Within r2SCAN, NbTiSi$_{4}$ (Amm2) is found to have a density of electronic states g(E) within roughly 0.2 eV on either side of the Fermi level of 0.376 states/eV per atom.
RuCo3Ge2Si2 (Cm) (-2% biaxial strain in the (001) plane) was studied in PBEsol, where its density of electronic states g(E) within roughly 0.2 eV on either side of the Fermi level equals 0.561 states/eV per atom, its strain-induced change in total energy equals 10.37 meV atom⁻¹ and its half-trace of the in-plane stress tensor (compression negative) equals -6.641 GPa.
Within PBE+D3(BJ), NbS2 (P-3m1) (+2% biaxial strain in the (0001) plane) is found to have a V/N of 18.8 Å³ per atom.
A sheet of PbSnNF was studied in PBEsol, where its lattice parameter a equals 3.585 Å, its b-axis lattice constant equals 4.158 Å, its average nearest-neighbor distance equals 2.281 Å, its thickness t measured between outermost atomic centres equals 2.511 Å, its shortest Pb nearest-neighbour distance equals 2.388 Å and its first-shell Pb bond distance (max.) equals 2.411 Å.
Within PBE, Zn$_{2}$SSe (P6$_{3}$mc) (+3% biaxial strain in the (0001) plane, other dimensions held) is found to have a calculated min. direct gap of 1.196 eV.
Within PBE, FeSi-type ruthenium monosilicide is found to have a D$_{calc}$ of 8.082 g/cm^3, an average nearest-neighbor distance of 2.394 Å, a lattice parameter a of 4.735 Å and a Ru-site bond length averaged over the 13 nearest neighbours of 2.709 Å. In experiments on RuSi (P213), the density is 8.3 g/cm³ (cubic, T^4) and a = 4.703 Å (FeSi type).
Within PBE+D3(BJ), Cd$_{4}$S$_{3}$Se (P3m1) (-1.5% biaxial strain in the (0001) plane) is found to have a harmonic average of the effective mass of holes over crystal directions of 0.321 mₑ, a strain-induced change in total energy of 3.451 meV atom⁻¹ and a half-trace of the in-plane stress tensor (compression negative) of -1.341 GPa.
TaWMo$_{3}$P$_{5}$ (P3m1) (-0.8% biaxial strain in the (10-10) plane) was studied in optB88-vdW, where its density of electronic states g(E) within roughly 0.2 eV on either side of the Fermi level equals 0.394 states/eV per atom.
Within PBEsol, K2TaNbO6 (R3m) is found to have a calculated band-gap energy of 1.97 eV. When KTa0.5Nb0.5O3 (alloy) is measured, the band gap is 3.6 eV.
Within PBEsol, Fe2CoNiB2 (Pma2) (+1.5% biaxial strain in the (001) plane, other dimensions held) is found to have a density of electronic states g(E) within roughly 0.4 eV on either side of the Fermi level of 0.889 states/eV per atom, a near-E$_{F}$ spin polarization of -33.11 %, a maximum local spin moment of 1.871 μB and a half-trace of the in-plane stress tensor (compression negative) of 7.647 GPa.
TiV$_{4}$Si$_{3}$ (I4/mcm) (+3% biaxial strain in the (001) plane) was studied in PBE, where its perpendicular strain ε$_{⊥}$ along the (001) normal equals -1.644 %.
Within PBEsol, TiSi$_{2}$O$_{6}$ (C222) (-2% uniaxial strain along [100]) is found to have a V/N of 15.6 Å³ per atom.
Within PBEsol, BaSrMo2O6 (P4/mmm) (-1.2% biaxial strain in the (001) plane) is found to have a perpendicular strain ε$_{⊥}$ along the (001) normal of 0.611 %.
SiSn (Pm-3m) was studied in SevenNet-l3i5 (machine-learned potential), where its energy relative to the R-3m phase equals 266.3 meV atom⁻¹.
NiAgCu$_{2}$ (I-4m2) (-2.4% uniaxial strain along [110]) was studied in r2SCAN, where its lattice parameter a equals 3.663 Å, its unit-cell parameter c equals 7.475 Å, its D$_{calc}$ equals 9.726 g/cm^3, its average nearest-neighbor distance equals 2.560 Å, its shortest Cu nearest-neighbour distance equals 2.560 Å and its first-shell Cu bond distance (max.) equals 2.620 Å.
CaHg$_{5}$ (F-43m) was studied in PET-MAD-S 1.6 (machine-learned potential), where its V/N equals 26.8 Å³ per atom.
alpha-cristobalite SiO2 (P41212) (at 3 GPa) was studied in HSE06+D4, where its calculated min. direct gap equals 7.677 eV. In experiments on SiO2 (P42/mnm) at ambient pressure, the optical gap is 8.75 eV (single crystal, 290 K, optical absorption threshold).
Within PBE, calcium dihydride (Fm-3m) (at 16 GPa) is found to have an enthalpy with the P42/mnm phase taken as zero of -241.9 meV atom⁻¹.
In$_{3}$AlP$_{4}$ (Amm2) was studied in PBE, where its first-shell Al bond distance (max.) equals 2.456 Å.
Within r2SCAN, orthorhombic arsenic (+3% uniaxial strain along [001]) is found to have a density of electronic states g(E) within roughly 0.2 eV on either side of the Fermi level of 0.036 states/eV per atom.
Within GFN1-xTB (tight binding), WMoS$_{4}$ (P-6m2) (-3% biaxial strain in the (0001) plane) (remark: doubtful: it relaxed to a cell whose proportions differ from the given one's by over 8%) is found to have a V/N of 16.4 Å³ per atom.
Within PET-OMat-S (machine-learned potential), Pt$_{2}$Cu$_{3}$Al$_{5}$ (P4/mmm) (+1.5% biaxial strain in the (001) plane) is found to have a strain-induced change in total energy of 2.521 meV atom⁻¹ and a half-trace of the in-plane stress tensor (compression negative) of 2.007 GPa.
Within PBE, SrPbZr$_{2}$O$_{6}$ (Pmm2) (-2.4% uniaxial strain along [010]) is found to have a strain-induced change in total energy of 4.995 meV atom⁻¹ and an axial stress under uniaxial loading (tensile positive) of -4.255 GPa.
Within PBE, W$_{3}$Mo$_{2}$ (Fmmm) (-3% biaxial strain in the (001) plane) is found to have a calculated band-gap energy of 0.00 eV.
Within PET-MAD-S 1.6 (machine-learned potential), Ba3Zr2Te7 (I4/mmm) is found to have a formation enthalpy of -1.50 eV per atom.
Within SevenNet-l3i5 (machine-learned potential), Cu$_{2}$InGaS$_{4}$ (I-4) is found to have a V/N of 20.4 Å³ per atom.
BN (P-6m2) (+1% biaxial strain in the (0001) plane) was studied in r²SCAN+rVV10 (remark: doubtful), where its harmonic average of the effective mass of holes over crystal directions equals 0.949 mₑ.
zirconium orthogermanate (I-4m2) was studied in MACE-MPA-0 (machine-learned potential) (remark: without LO-TO splitting), where its highest optical phonon frequency at Γ equals 678 1/cm. Experimentally, ZrGeO4 (I41/a) has a highest zone-centre phonon of 802 cm⁻¹ (powder, Raman spectroscopy).
Within PBE, TiSnS$_{4}$ (Imma) (+1% uniaxial strain along [100]) is found to have a lattice parameter a of 7.050 Å, a b-axis lattice constant of 7.432 Å, a unit-cell parameter c of 10.34 Å, a D$_{calc}$ of 3.613 g/cm^3, an average nearest-neighbor distance of 2.484 Å and a shortest Ti nearest-neighbour distance of 2.449 Å.
A two-dimensional structure of BiSbSeTe$_{2}$ was studied in RPBE (remark: doubtful), where its ionization energy equals 5.20 eV.
B$_{2}$PN (P-4m2) (-2.4% biaxial strain in the (001) plane) was studied in r2SCAN, where its frequency of the lowest Γ-point optical mode (negative values denote imaginary frequencies) equals 432.9 1/cm.
CuAl3 (P-3m1) was studied in PBE, where its Debye temperature Θ$_{D}$ from the average sound velocity equals 405.0 K.